TASK gives hexagonal gallium monophosphide ((10-10)-plane biaxial strain: +3.6%) a computed smallest direct gap of 2.161 eV. Measurements on GaP (P63mc) find a band gap of 2.19 eV (nanostructure, film, 10 K, photoluminescence excitation).
LDA gives K2HfH6 (space group P-62m) (remark: doubtful: it includes the strain energy of another functional's geometry) a heat of formation of -0.5 eV per atom.
r2SCAN predicts that Y2Rh4Al3Ga (space group Amm2) has a cell volume per atom of 18 A^3/atom.
PET-MAD-S 1.6 (machine-learned potential) gives LiRb2OCl (space group P4/mmm, #123) a compression modulus of 29 GPa.
r2SCAN predicts that CaSr2Ra3Se3Te3 (space group Cm, #8) has a heat of formation of -2.1 eV per atom.
MACE-MPA-0 (machine-learned potential) predicts that InRhIrTa (space group I-4m2, #119) has a stiffness matrix element C44 of 102.0 GPa, an isotropic Poisson ratio (VRH) of 0.328, a polycrystalline longitudinal sound velocity of 4.930 km/s, a polycrystalline shear wave velocity of 2.496 km/s and a Θ_D (elastic) of 328.7 K.
r2SCAN predicts that Sn2GeSi (space group R3m) (+1.5% biaxial strain in the (0001) plane) has an out-of-plane strain ε_⊥ for the (0001) orientation of -0.633 %.
optB88-vdW predicts that two-layer pseudowollastonite (monocalcium silicate) (uniaxial strain ∥ [001]: +1.2%) has a computed smallest direct gap of 4.867 eV.
SOGGA gives Ga2Fe2YC (space group P4/mmm, #123) ((001)-plane biaxial strain: -1.5%) a frequency of the lowest Γ-point optical mode (negative values denote imaginary frequencies) of 131.5 cm^-1.
r2SCAN+D3(BJ) gives NbTlNa2O4 (space group I-42m, #121) ((001)-plane biaxial strain: -3%) an energy relative to the unstrained structure of 6.695 meV/atom and an average in-plane normal stress (+ tensile, − compressive) of -1.992 GPa.
MACE-MPA-0 (machine-learned potential) gives InTlSr2BrCl5 (space group P1, #1) a heat of formation of -1.9 eV per atom.
r2SCAN gives TaMn4Ru (space group F-43m) a cell parameter a of 6.630 Å, a ρ_calc of 11.44 g/cc and an average nearest-neighbour interatomic distance of 2.464 Å.
PBEsol gives CsI2 (space group C2/m, #12) ((100)-plane biaxial strain: +1%) a low-frequency dielectric constant of 11.
PET-MAD-S 1.6+D3(BJ) (machine-learned potential) gives SnHf2S6 (space group P-3m1, #164) (under an applied pressure of 0.5 GPa) a frequency of the lowest Γ-point optical mode (negative values denote imaginary frequencies) of 20.21 cm^-1.
HSE06 predicts that magnesium carbodiimide (space group P6_3/mmc, #194) (under an applied pressure of 3 GPa) has a computed VBM–CBM gap of 4.9 eV.
r2SCAN predicts that Cd4ZnS4Te (space group I-4, #82) has a frequency of the lowest Γ-point optical mode (negative values denote imaginary frequencies) of 51.26 cm^-1.
PBEsol predicts that LiNa2BN2 (space group I4/mmm) (remark: without LO-TO splitting) has an ω_max(Γ) of 1695 cm^-1.
r2SCAN-L gives V2NbTaC2 (space group P3m1, #156) (remark: doubtful: it includes the strain energy of another functional's geometry) a heat of formation of -0.5 eV per atom.
r2SCANh predicts that Ga5P2As2Sb (space group R3m, #160) has a computed VBM–CBM gap of 0.7 eV.
GFN1-xTB (tight binding) predicts that GaAl3P2AsSb (space group Pmm2, #25) has a cell volume per atom of 23 A^3/atom.
r2SCAN-L predicts that AuTiZr2 (space group P4/mmm, #123) ((100)-plane biaxial strain: -1.6%) has a cell volume per atom of 20 A^3/atom.
r2SCAN gives Zr3NbC4 (space group Pmmm, #47) (constrained to the NbTi3C4 lattice) a λ_ep of 0.368 and an electron mean free path at 300 K of 13.41 nm.
r2SCAN+rVV10+SOC predicts that Mg2Pb2SnS5 (space group R3m) (+2.4% uniaxial strain along [0001], other dimensions held) has a computed VBM–CBM gap of 0.2 eV.
PBEsol gives AgCuBeGeS4 (space group I-4, #82) (remark: without LO-TO splitting) an ω_max(Γ) of 543 cm^-1.